InAu2CoSb (#156) / DFT (PBE) / density of states within about 0.2 eV of the Fermi energy 0.953 states/eV per atom / spin polarisation in the vicinity of the Fermi level -60.87 % / maximum site-projected spin moment 1.653 μB
Al6ZnSiN8 (#6), +1.5% biaxial strain in the (010) plane / PET-OMat-S (machine-learned potential) / strain energy 5.867 meV per atom / mean in-plane stress σ_∥ (positive = tensile) 5.786 GPa
Li8SnO6 (octalithium stannate) (#148) / DFT (PBEsol) / density 3.418 g/cm^3 / mean nearest-neighbour distance 1.922 angstrom / cell length a 5.457 angstrom / lattice constant c 15.28 angstrom / average Sn-site bond length (6 nearest neighbors) 2.101 angstrom [measured: a = 5.46, c = 15.28 Å (X-ray diffraction)]
V2PtP2Br2 (#12), +2% uniaxial strain along [100] / DFT (PBE) / largest V–ligand distance in the first coordination shell 2.378 angstrom / ⟨ε_⊥⟩ -0.709 %
rock-salt BaS (Fm-3m) / SevenNet-l3i5 (machine-learned potential) / volume per atom 33.7 Å3/atom [measured: volume 32.58 Å³/atom (diffraction)]
Sb3InO4Te2 (#38), at 8 GPa / DFT (PBEsol) / density of states within about 0.2 eV of the Fermi energy 0.138 states/eV per atom
ZnMgGe2O6 (#146) / DFT (PBE) / volume per atom 10.4 Å3/atom
AlZnCuP2 (#47) / DFT-LDA / DOS at E_F 0.392 states/eV per atom
Sn2HfSe6, sheet, +1.5% biaxial strain in its plane / DFT (PBEsol) / strain energy 4.018 meV per atom / mean in-plane 2D stress (positive = tensile) 1.084 N/m
Cu2PbO3 (#65) / PET-OMat-S (machine-learned potential) (remark: without LO-TO splitting) / highest-frequency Γ mode without LO–TO splitting 547 cm^-1
Hf2Ti2CN3 (R3m), +2% biaxial strain in the (0001) plane / DFT (PBE) / density of states within about 0.2 eV of the Fermi energy 0.387 states/eV per atom / strain energy 13.56 meV per atom / mean in-plane stress σ_∥ (positive = tensile) 9.898 GPa
Ru2NbTi (#123) / revTPSS / calculated bandgap energy 0.00 eV
Zr3HfO8 (#47) / DFT (PBEsol) / direction-averaged hole mass m_h (harmonic mean) 1.947 m_0
PbHgLa2Si2 (#44) / optB88-vdW / density of states within about 0.2 eV of the Fermi energy 0.386 states/eV per atom
AlBNP (P3m1) / GW (G₀W₀@PBEsol) / calculated E_g^dir 2.333 eV
GaSe (gallium selenide), sheet, -0.5% uniaxial strain along a shortest lattice vector / PW91 / strain energy 0.222 meV per atom / σ_2D (uniaxial, tensile positive) -0.338 N/m